DFT results

zinc monoxide (ZnO) (F-43m) / r2SCAN meta-GGA (remark: without LO-TO splitting) / highest-frequency Γ mode without LO–TO splitting: 390 1/cm [observed: ZnO (P63mc): highest zone-centre phonon 552 cm⁻¹ (the silent B1 mode, at 10 K, by inelastic neutron scattering, on a single crystal)]
intermetallic Ir2CoNi (C2/m), -0.75% uniaxial strain along [100] / MACE-MPA-0 (machine-learned potential) (remark: without LO-TO splitting) / highest-frequency Γ mode without LO–TO splitting: 236 1/cm
TiTa2Mo (F-43m) / HSE06 hybrid DFT (remark: without LO-TO splitting) / highest-frequency Γ mode without LO–TO splitting: 217 1/cm
scandium cobalt iridium boride (ScCoIr2B2) (Cccm) / PET-OMat-S (machine-learned potential) (remark: without LO-TO splitting) / highest-frequency Γ mode without LO–TO splitting: 807 1/cm
zirconium titanium tungsten carbide (Zr2Ti3WC6) (P4/mmm) / PET-MAD-S 1.6 (machine-learned potential) (remark: without LO-TO splitting) / highest-frequency Γ mode without LO–TO splitting: 679 1/cm
intermetallic K2CuBi (Cmcm) / r2SCAN meta-GGA (remark: without LO-TO splitting) / highest-frequency Γ mode without LO–TO splitting: 218 1/cm
Al3In4P6As (Cm), on the lattice of In4Al3P6Sb / r2SCAN meta-GGA (remark: without LO-TO splitting) / highest-frequency Γ mode without LO–TO splitting: 419 1/cm
intermetallic Au3In (Pm-3m) / optB86b-vdW (remark: without LO-TO splitting) / highest-frequency Γ mode without LO–TO splitting: 135 1/cm
gallium silicide (GaSi5) (P-6m2) / SevenNet-l3i5 (machine-learned potential) (remark: without LO-TO splitting) / highest-frequency Γ mode without LO–TO splitting: 344 1/cm
intermetallic Zr5Pt3 (P-4m2) / HSE06 hybrid DFT (remark: without LO-TO splitting) / highest-frequency Γ mode without LO–TO splitting: 288 1/cm
intermetallic Hf3Cu (P4/mmm) / optPBE-vdW (remark: without LO-TO splitting) / highest-frequency Γ mode without LO–TO splitting: 153 1/cm
ordered IrIn0.5Ga0.5 (P4/mmm) / r2SCAN meta-GGA (remark: without LO-TO splitting) / highest-frequency Γ mode without LO–TO splitting: 228 1/cm
lithium titanium arsenide (LiTi2As3) (P-4m2) / HSE06 hybrid DFT (remark: without LO-TO splitting) / highest-frequency Γ mode without LO–TO splitting: 433 1/cm
Nb3Mo4Cu (I4/mmm) / MACE-MPA-0 (machine-learned potential) (remark: without LO-TO splitting) / highest-frequency Γ mode without LO–TO splitting: 237 1/cm
ordered Sc2In0.5Al0.5 (P-6m2), +3% shear strain between [0001] and [1-100] / PET-MAD-S 1.6 (machine-learned potential) (remark: without LO-TO splitting) / highest-frequency Γ mode without LO–TO splitting: 283 1/cm
Sc2ZnSeS3 (Cm) / DFT (PBEsol) (remark: without LO-TO splitting) / highest-frequency Γ mode without LO–TO splitting: 350 1/cm
ordered LiSn0.5Ge0.5S2 (I-42m) / DFT (PBEsol) (remark: without LO-TO splitting) / highest-frequency Γ mode without LO–TO splitting: 407 1/cm
magnesium gold gallium selenide (Mg2AuGaSe4) (I-42m), at 6 GPa / HSE06 hybrid DFT (remark: without LO-TO splitting) / highest-frequency Γ mode without LO–TO splitting: 330 1/cm
ruthenium nickel silicide (RuNi2Si3) (P4/mmm) / DFT (PBEsol) (remark: without LO-TO splitting) / highest-frequency Γ mode without LO–TO splitting: 416 1/cm
intermetallic Ta3W2Ti (P3m1) / DFT (PBEsol) (remark: without LO-TO splitting) / highest-frequency Γ mode without LO–TO splitting: 254 1/cm
W3Ir5 (Amm2) / r2SCAN meta-GGA (remark: without LO-TO splitting) / highest-frequency Γ mode without LO–TO splitting: 204 1/cm
RbSeO4 (P-1), on the lattice of KSeO4 / r2SCAN meta-GGA (remark: without LO-TO splitting) / highest-frequency Γ mode without LO–TO splitting: 980 1/cm
AuGeAs2 (C2/m) / DFT (PBEsol) (remark: without LO-TO splitting) / highest-frequency Γ mode without LO–TO splitting: 226 1/cm
ZnAuCuGeSe4 (I-4) / r2SCAN meta-GGA (remark: without LO-TO splitting) / highest-frequency Γ mode without LO–TO splitting: 244 1/cm